Simulation summary

* NiAs-type platinum monobismuthide: SevenNet-l3i5 (machine-learned potential) energy of formation -0.3 eV per atom
* Al₂ScInN₄ (No. 119): PBEsol volume 10 Å³ per atom
* Li₆PBi (No. 187), -0.75% biaxial strain in the (0001) plane: PBE energy relative to the unstrained cell 0.647 meV/atom, mean in-plane stress, positive in tension -0.739 GPa
* In₅PAs₄ (No. 160): PET-OMat-S (machine-learned potential) volume 29 Å³ per atom
* Al₄PSb₂As (No. 6): PBEsol+D3(BJ) (remark: doubtful) mean electron mass 0.34 electron masses
* Mg₄PdZn (No. 12), -0.5% uniaxial strain along [010]: SevenNet-l3i5 (machine-learned potential) (remark: doubtful: it relaxed to a cell whose proportions differ from the given one's by over 8%) volume 19 Å³ per atom
* Ga₃NAs₂ (No. 156), -0.5% uniaxial strain along [0001]: PBE mean transverse strain 0.115 %
* Ga3Al3As5Sb (P3m1), +2% biaxial strain in the (0001) plane: GFN1-xTB (tight binding) lowest optical phonon at the zone centre (negative if imaginary) 26.32 cm⁻¹
* wurtzite InSb (P63mc): revPBE+D3(BJ) (remark: doubtful) elastic constant C44 14.89 GPa, Poisson's ratio (Hill average) 0.323, Vickers hardness (empirical estimate) 2.642 GPa, longitudinal speed of sound in a polycrystal 3.441 km/s, transverse speed of sound in a polycrystal 1.758 km/s, elastic Debye temperature 179.8 K [measured: InSb (F-43m): Poisson's ratio = 0.298 (isotropic average of measured elastic constants), Knoop hardness = 2.2 GPa, longitudinal speed of sound = 3.59 km/s (293 K), transverse speed of sound = 1.91 km/s (293 K); InSb (zincblende, F-43m): Debye temperature = 200 K (from elastic constants)]
* Mo₂CoAl (No. 216), on the lattice of Cr2CoAl: PW91 (remark: doubtful) density of states within about 0.2 eV of the Fermi level 0.443 states/eV per atom
* PdTa₂S₄Se₂, isolated sheet: LDA density of states within about 0.2 eV of the Fermi level 0.143 states/eV per atom
* cadmium monosulfide (CdS) (No. 186): r²SCAN density 4.712 g/cm³, mean distance to the nearest neighbour 2.547 Å, lattice constant a 4.162 Å, lattice constant c 27.15 Å, mean distance from the Cd site to its 4 nearest neighbours 2.548 Å [measured: CdS (greenockite, hexagonal, P63mc): density = 4.82 g/cm³]
* Au₂TiMoO₆ (No. 123): PBE volume 12 Å³ per atom
* SrV₂As₂ (No. 164): MACE-MPA-0 (machine-learned potential) (remark: without LO-TO splitting) top optical phonon 208 cm⁻¹
* V4GaS8 (F-43m): PBEsol net moment 0.4 μB per atom [measured: saturation moment per atom = 0.062 μB]
* ScB2Sb3 (P-6m2): PBE+D3(BJ) calculated band gap 0.0 eV